First-principles data

According to DFT (PBEsol), RuCoPd2Si8 (space group P2/m) (remark: doubtful: it includes the strain energy of another functional's geometry) has a formation energy of -0.4 eV per atom.

According to DFT-LDA, W6Cr7 (space group R-3m) has a mean density of states in a window of roughly ±0.4 eV centred on EF of 1.072 states/eV per atom.

According to DFT (PBEsol), SrAl2ZrO6 (space group I-42m) (at 10 GPa) has an average electron effective mass of 1.16 m0.

According to HSE06@PBE, Al6PAs3Sb2 (space group Pmm2) has a theoretical direct band gap of 1.469 eV.

At the DFT (PBE) level, CdMgSSe (space group P3m1) (biaxial ε∥ = +0.75%, (0001) plane) shows an E(ε) − E(0) of 0.642 meV/atom and an average in-plane normal stress (+ tensile, − compressive) of 0.612 GPa.

According to DFT (PBEsol), a sheet of SnS2 (+4.5% biaxial strain in its plane) has a minimum optical phonon frequency ω_min at the Γ point (imaginary modes negative) of 184.9 1/cm.

At the PET-MAD-S 1.6 (machine-learned potential) level, ZrTaWC3 (space group P-3m1) (-2.4% uniaxial strain along [1-100]) shows an E(ε) − E(0) of 7.153 meV/atom and a σ_uniaxial (tensile > 0) of -8.312 GPa.

According to PBE+D3(BJ), ordered WSe0.5Te1.5 (space group P3m1) (under an applied pressure of 4.5 GPa) has a volume change of -6.742 %.

At the DFT (PBEsol) level, cubic cesium lead trichloride (biaxial ε∥ = -0.8%, (111) plane) shows a theoretical direct band gap of 1.781 eV.

According to r2SCAN meta-GGA, NaV6O15F (space group Amm2) has a net spin moment of 0.0 μB/atom.

At the DFT (PBEsol) level, Hf2Ag (space group I4/mmm) (at 6 GPa) (remark: without LO-TO splitting) shows a highest Γ-point phonon frequency of 171 1/cm.

According to DFT (PBE), wurtzite cadmium(II) sulfide (space group P63mc) (biaxial ε∥ = -2.4%, (0001) plane) has a minimum optical phonon frequency ω_min at the Γ point (imaginary modes negative) of 40.28 1/cm.

At the DFT (PBE) level, Li2Bi2Se3S (space group Imm2) shows a formation energy of -0.7 eV per atom.

At the DFT (PBEsol) level, Pd2Ni2GeSi3 (space group Pm) shows a mean density of states in a window of roughly ±0.2 eV centred on EF of 0.327 states/eV per atom.

According to r2SCAN+D3(BJ), Cs2AuPI6 (space group P4/mmm) has a V/N of 38 Å³ per atom.

At the DFT-LDA level, cubic perovskite potassium lead tribromide shows an average electron effective mass of 0.18 m0.

At the DFT (PBEsol) level, copper cobalt tin selenide (Cu2CoSnSe4) (space group C2) shows a largest atomic spin magnetic moment of 1.946 μ_B.

According to rSCAN, ScBiAl2O6 (space group P4/mmm) has a theoretical bandgap of 2.6 eV.

At the PET-MAD-S 1.6 (machine-learned potential) level, orthorhombic tridymite (silicon dioxide) (space group C2221) (+1.5% uniaxial deformation along [100], cell otherwise fixed) shows an E(ε) − E(0) of 0.565 meV/atom and a σ_uniaxial (tensile > 0) of 0.840 GPa.

At the DFT (PBE) level, CoPtNi2 (space group Pmm2) shows a mean density of states in a window of roughly ±0.2 eV centred on EF of 1.384 states/eV per atom, an average Fermi velocity of 2.140 10⁵ m/s, an electron spin polarization in an energy window around EF of -74.34 % and a largest atomic spin magnetic moment of 1.889 μ_B.

At the DFT (PBEsol) level, Hf2ZrTiN4 (space group Cmmm) shows a maximum distance from N to its first-shell neighbors of 2.274 Å.

According to r2SCAN meta-GGA, Mg4HfSiO8 (space group F-43m) has a V/N of 10 Å³ per atom.

At the r2SCAN meta-GGA level, TaNb2P3 (space group C2/m) shows a theoretical bandgap of 0.0 eV.

According to DFT (PBE), SmNiSi3 (space group Cmmm) has a cell parameter a of 3.969 Å, a cell length b of 21.20 Å and a unit-cell edge length c of 4.017 Å. Experiment gives it a = 3.965, b = 21.144, c = 4.007 Å (single crystal, single-crystal X-ray diffraction, on the paper's own axes).